compound & symmetry & functional & largest spin moment on one atom [μB] & experiment \\
\hline
chromium silicon telluride & R-3 & r2SCAN & 2.996 & ordered moment 2.86 μB (layered rhombohedral, single crystal, for Cr, 2 K, dc magnetization) \\